Computed values

TaW3SSe7 (space group P3m1) by LDA (remark: doubtful: it includes the strain energy of another functional's geometry) => formation energy -0.70 eV/atom
Ca2ScSbO6 (space group Fm-3m) by MS-PBEl => formation energy -2.58 eV/atom
Ti3CrSi4 (space group R-3m) by SCAN+rVV10 (remark: doubtful: it includes the strain energy of another functional's geometry) => formation energy -0.34 eV/atom
MgHg3SSe3 (space group P3m1) by PBEsol => formation energy -0.43 eV/atom
ordered Sn0.125Ge0.25Si0.625 (space group Pmm2) by r2SCAN => formation energy 0.08 eV/atom
Rb2PdSSe (space group C2/m), C2/m ordered phase, 50% dissimilar pairs by r2SCAN => formation energy -1.05 eV/atom
CuTl5 (space group P4/mmm) by r2SCAN => formation energy 0.14 eV/atom
Co2Pt2Fe (space group Imm2) by PET-OMat-S (machine-learned potential) => formation energy -0.09 eV/atom
calcium zirconium oxide (space group Amm2) by RPA@r²SCAN (remark: doubtful: it includes the strain energy of another functional's geometry) => formation energy -3.42 eV/atom [expt.: CaZrO3 (Pnma): formation enthalpy -1776 kJ/mol (powder, 298.15 K, hydrofluoric acid solution calorimetry)]
Nb3Mo13 (space group Amm2) by r2SCAN => formation energy -0.07 eV/atom
Ti2NbHfSi4 (space group Pmmm) by LDA => formation energy -0.55 eV/atom
HNiS2 (space group Pmn21) by LAK (remark: doubtful: it includes the strain energy of another functional's geometry) => formation energy -0.34 eV/atom
C28H14O6 (space group P21/c) by r²SCAN+D3(BJ) (remark: doubtful: it includes the strain energy of another functional's geometry) => formation energy -0.25 eV/atom
Mg3Pt2Ga4 (space group C2/m) by PBEsol => formation energy -0.56 eV/atom
AgCuF6 (space group R-3) by r2SCAN => formation energy -1.35 eV/atom
Ni2TlSe2 (space group I4/mmm) by PET-OMat-S (machine-learned potential) (remark: doubtful: it relaxed to a cell whose proportions differ from the given one's by over 8%) => formation energy -0.26 eV/atom
Ag7In (space group Fmmm) by OFR2 => formation energy -0.03 eV/atom
AgCu7 (space group Fm-3m) by r2SCAN => formation energy 0.07 eV/atom
PdIrNi2Ge2 (space group P-6m2) by RPA@r²SCAN => formation energy -0.20 eV/atom
Fe4CoSi2 (space group R-3m) by r2SCAN (remark: doubtful: it includes the strain energy of another functional's geometry) => formation energy -0.23 eV/atom
TaRuCu3Pt (space group Cm), Cm order with 42% unlike pairs by r2SCAN => formation energy -0.08 eV/atom
potassium hypochromate (space group I-42m) by r2SCAN => formation energy -1.96 eV/atom
Co2N (space group P-31m) by PBEsol => formation energy -0.08 eV/atom
KNa4Cl5 (space group Immm) by mBEEF => formation energy -2.10 eV/atom